Calculated properties

At the DFT (PBE) level, K₂Mn₂O₃ in P2₁/c, monoclinic ((100) biaxial strain, ε = -2.25%) shows a largest spin moment on one atom of 4.334 μB, an energy relative to the unstrained cell of 5.460 meV/atom and a mean in-plane stress, positive in tension of -2.264 GPa. According to PBE+D3(BJ), Sn4S3Se5 in Cm (-2% biaxial strain in the (100) plane) has a volume of 24.0 Å³ per atom. At the LDA+SOC level, KSnP in P6₃mc, hexagonal shows a hole mass (harmonic mean over directions) of 0.373 m_e. According to DFT (PBE), In₂BN₃ in Cmc2₁, orthorhombic has a hole mass (harmonic mean over directions) of 0.794 m_e. At the DFT (PBE) level, Zr₃Ge₃N₈ in R3, rhombohedral shows a density of 5.195 g/cm³, a mean distance to the nearest neighbour of 1.914 Å, a lattice constant a of 10.08 Å, a lattice constant c of 6.577 Å and a mean distance from the Zr site to its 4 nearest neighbours of 2.059 Å. According to MACE-MPA-0+D3(BJ) (machine-learned potential), Sc₂AlBiO₆ in R3, rhombohedral (R3 chemical order, 25% hetero-pairs) has an energy relative to the R3 order with 100% unlike pairs of -39.10 meV/atom. At the DFT-LDA level, 2H-molybdenum(IV) telluride in P6₃/mmc, hexagonal ((0001) biaxial strain, ε = -1%) shows a lowest optical phonon at the zone centre (negative if imaginary) of 26.32 cm⁻¹. At the DFT (PBE) level, Pt (platinum) shows a bulk modulus of 249 GPa. In experiments on it, the bulk modulus is 275.3 GPa. At the DFT (PBEsol) level, Na2S in P63/mmc (remark: doubtful) shows a lowest optical phonon at the zone centre (negative if imaginary) of -57.94 cm⁻¹. According to r2SCAN meta-GGA, PbIrPAs in P3m1, trigonal has a volume of 25.1 Å³ per atom. According to DFT (PBEsol), HfTiC₂O₈ in I4̄m2, tetragonal (under an applied pressure of 1.5 GPa) has a volume of 8.7 Å³ per atom. At the DFT (PBEsol) level, HfZrN in Cmmm, orthorhombic (under an applied pressure of 8 GPa) shows a lattice constant a of 7.387 Å, a lattice constant b of 7.504 Å, a lattice constant c of 3.212 Å, a density of 10.59 g/cm³, a mean distance to the nearest neighbour of 2.197 Å and a shortest distance from Zr to its first shell of neighbours of 2.216 Å. At the PET-OMAD-S+D3(BJ) (machine-learned potential) level, BaPbSn₂O₆ in Amm2, orthorhombic ((001) biaxial strain, ε = -0.5%) shows an energy relative to the unstrained cell of 0.638 meV/atom and a mean in-plane stress, positive in tension of -1.534 GPa. According to HSE06@PBE, LiSe₂O₂Cl in Imm2, orthorhombic (keeping the LiS₂O₂Cl lattice) has a calculated smallest direct gap of 1.933 eV. According to DFT (PBEsol), AuCuIn8 in C222 (-1.5% biaxial strain in the (001) plane) has a longest distance from Cu to its first shell of neighbours of 2.726 Å and a strain normal to the (001) plane of 1.320 %. At the optB88-vdW level, MoSi₃C₄ in P3m1, trigonal shows a volume of 11.1 Å³ per atom. According to HSE06 hybrid DFT, ZrSiC₂ in P3m1, trigonal ((0001) biaxial strain, ε = -2%) has a calculated smallest direct gap of 1.177 eV. According to PW91, CsRbCl₂ in P4/mmm, tetragonal has a calculated band gap of 4.90 eV. According to r2SCAN meta-GGA, In₃Ga₃N₄As₂ in P3m1, trigonal has a density of states within about 0.4 eV of the Fermi level of 0.132 states/eV per atom. At the DFT (PBE) level, NbTa₃O₈ in P4/mmm, tetragonal (remark: without LO-TO splitting) shows a highest zone-center phonon frequency of 566 cm⁻¹. According to PBE+D2, a free-standing 2D crystal of InS (indium(II) sulfide) (ΔL/L0 = +1.6% along the in-plane direction orthogonal to a shortest lattice vector, other dimensions clamped) has a calculated smallest direct gap of 1.651 eV. According to PET-MAD-S 1.6 (machine-learned potential), IrWO₅ in Amm2, orthorhombic has a shear modulus (Hill average) of 87.03 GPa, a Young's modulus (Hill average) of 229.3 GPa, a Poisson's ratio (Hill average) of 0.317, a longitudinal speed of sound in a polycrystal of 6.249 km/s, a transverse speed of sound in a polycrystal of 3.234 km/s and an elastic Debye temperature of 458.4 K. At the r2SCAN meta-GGA level, CsGa7 in R-3m (-1% uniaxial strain along [0001]) shows a lattice constant a of 6.644 Å, a lattice constant c of 28.66 Å, a density of 5.646 g/cm³, a mean distance to the nearest neighbour of 2.713 Å, a shortest distance from Cs to its first shell of neighbours of 3.741 Å and a longest distance from Cs to its first shell of neighbours of 4.354 Å. Experiment gives unstrained CsGa7 (R-3m) a = 6.62, c = 29.045 Å (diffraction). According to PET-MAD-S 1.6 (machine-learned potential), Ni2CuSn in Fm-3m (+1.2% uniaxial strain along [111]) has a volume of 13.0 Å³ per atom. As measured, unstrained Ni2CuSn (Fm-3m) has a volume of 13.05 Å³/atom (diffraction). At the DFT (PBEsol) level, HfZr₂TiN₄ in F222, orthorhombic shows a calculated band gap of 0.00 eV. At the r²SCAN+D3(BJ) level, a free-standing 2D crystal of In₆Se₅S (uniaxial strain of -1% parallel to the shortest primitive vector) (remark: doubtful) shows a hole mass (harmonic mean over directions) of 4.988 m_e. At the PET-OMat-S (machine-learned potential) level, AgCuSn₂ in P6̄m2, hexagonal shows a formation energy of 0.01 eV per atom. At the DFT (PBE) level, InGaP2 in P-4m2 (on the lattice of InGaAs2) shows a lowest optical phonon at the zone centre (negative if imaginary) of 83.30 cm⁻¹. At the MACE-MPA-0 (machine-learned potential) level, Cd₃MgZn₂O₆ in P31m, trigonal (ε_[112̄0] = -0.5%, uniaxial) (remark: without LO-TO splitting) shows a highest zone-center phonon frequency of 524 cm⁻¹. According to r²SCAN+rVV10, xenotime-type lutetium(III) phosphate has a mean electron effective mass of 0.47 electron masses. According to r2SCAN meta-GGA, Fe₃N₄ in Fd3̄m, cubic has a net magnetic moment of 0.16 μB per atom. According to PET-OMat-S (machine-learned potential), ZnAg₃ in Cmmm, orthorhombic (keeping the AuAg₃ lattice) has a lowest optical phonon at the zone centre (negative if imaginary) of 21.31 cm⁻¹.